RbICl2 (space group R-3m) was studied in r2SCAN+rVV10, where its density equals 3.67 g/cc, its E_hull (compound itself excluded from the hull) equals 13 meV/atom and its E_coh equals 2.54 eV/atom.

In the lab, WSeS (alloy, P63/mmc) shows an optical gap of 1.77 eV (1 layer, micro-photoluminescence peak). WSeS (space group P-3m1) was studied in HSE, where its calculated smallest valence-to-conduction band separation at the same k-point equals 2.11 eV.

tetragonal TmScPt₆B₂ (space group P4mm, tetragonal) was studied in GGA-PBE, where its average volume per atom equals 16 Å3/atom.

triclinic LaBe₂H₇ (space group P1, triclinic) was studied in r²SCAN, where its average volume per atom equals 9 Å3/atom.

Within r²SCAN, Cs2Ba2U2O9 (space group P1) (no spin) is found to have a density of 6.89 g/cc and an E_coh of 5.84 eV/atom.

Within r2SCAN+rVV10, tetragonal LiMn₂AlTe₄ (space group I4̄2m, tetragonal) is found to have an E_f of -0.6 eV/atom.

CsNa2NbSe4 (space group I-42m) was studied in GGA-PBE, where its average volume per atom equals 34 Å3/atom.

tetragonal La₂RhTl₈ (space group P4/mmm, tetragonal) was studied in r²SCAN, where its density equals 11.28 g/cc, its E_hull (compound itself excluded from the hull) equals -3 meV/atom, its E_coh equals 3.07 eV/atom and its Fermi-level density of states equals 0.44 per eV per atom.

TiVS2 (space group P63/mmc) was studied in r²SCAN, where its calculated energy gap equals 0.0 eV.

Within GGA-PBE, rhombohedral Tm₃O₃(BO₃) (space group R3̄, rhombohedral) (remark: 4f levels left out) is found to have a calculated smallest valence-to-conduction band separation at the same k-point of 4.65 eV.

chalcopyrite ZnSiAs₂ was studied in GGA-PBEsol, where its net spin moment equals 0.0 μB/atom.

hexagonal Lu₂Si₃O₉ (space group P6̄2m, hexagonal) was studied in HSE, where its calculated smallest valence-to-conduction band separation at the same k-point equals 6.09 eV.

Within r2SCAN+rVV10, (H3O)4K3Li(SO4)4 (space group Pc) is found to have an average volume per atom of 11 Å3/atom.

Within r²SCAN, tetragonal NaCdOF (space group P4/nmm, tetragonal) is found to have a net spin moment of 0.0 μB/atom.

rhombohedral LiSnCl₃ (space group R3c, rhombohedral) was studied in rev-vdW-DF2, where its net spin moment equals 0.0 μB/atom.

Within r2SCAN+rVV10, SrAgAs (space group P63/mmc) is found to have a density of 6.12 g/cc, an E_hull (compound itself excluded from the hull) of -58 meV/atom and an E_coh of 3.65 eV/atom.

orthorhombic CdSnSeBr₂ (space group Pnma, orthorhombic) was studied in HSE, where its calculated energy gap equals 2.1 eV.

Er7Ir2Po2 (space group Imm2) was studied in r²SCAN (remark: 4f levels left out), where its mean binding energy of fluorine atoms occupying interstitial voids equals 5.80 eV/atom, its relative volume change on filling with fluorine equals 2.3 %, its incorporated F content x (atoms/f.u.) equals 2, its decomposition energy after filling with fluorine (negative if stable) equals 29 meV/atom and its mean fluorine binding energy in the F-filled host equals 5.80 eV.

cubic Ba₃AsAt₃ (space group I4₁32, cubic) was studied in HSE, where its calculated smallest valence-to-conduction band separation at the same k-point equals 2.23 eV.

As measured, KN3 (I4/mcm) has a density of 2.038 g/cm³. Within r2SCAN+rVV10, tetragonal KN₃ is found to have a density of 2.13 g/cc, an E_hull (compound itself excluded from the hull) of -43 meV/atom and an E_coh of 4.07 eV/atom.

Within r²SCAN, M-YbTaO₄ is found to have a density of 9.72 g/cc, an E_hull (compound itself excluded from the hull) of -53 meV/atom and an E_coh of 6.90 eV/atom.

Within r2SCAN+U+rVV10, MnMo2Cl12 (space group R-3) is found to have an average volume per atom of 24 Å3/atom.

Within r²SCAN, orthorhombic TlAlF₆ (space group Imma, orthorhombic) is found to have an E_f of -2.9 eV/atom.

Within r²SCAN, CsKSr2F6 (space group Pmc21) is found to have an E_f of -3.7 eV/atom.

Within r²SCAN, TaV3P4 (space group P-3m1) is found to have a density of 6.81 g/cc, an E_coh of 5.33 eV/atom and a Fermi-level density of states of 0.556 per eV per atom.

MgCo2NiB2 (space group P6222) was studied in r²SCAN, where its bulk modulus K equals 219 GPa.

monoclinic Li₄Mo₃O₁₁ (space group C2, monoclinic) (no spin) was studied in r²SCAN, where its E_f equals -2.2 eV/atom.

cubic ZnCoCr₄S₈ (space group F4̄3m, cubic) was studied in r²SCAN, where its net spin moment equals 0.6 μB/atom.

Within DD-r2SCANH with spin-orbit coupling, rhombohedral Rb₃BiF₆ (space group R3̄, rhombohedral) is found to have an excess of the smallest direct bandgap over the fundamental bandgap at the DD-r2SCANH level of 0.03 eV.

triclinic Cs₃₄Sr₇S₂₄ (space group P1, triclinic) was studied in r²SCAN, where its density equals 3.59 g/cc, its E_hull (compound itself excluded from the hull) equals 34 meV/atom and its E_coh equals 3.10 eV/atom.

Within r²SCAN, Ra2SrWO6 (space group I4/m) is found to have a density of 8.30 g/cc, an E_hull (compound itself excluded from the hull) of -59 meV/atom and an E_coh of 5.92 eV/atom.

Within HSE, Li7VN4 (space group P-43m) is found to have a calculated energy gap of 3.7 eV.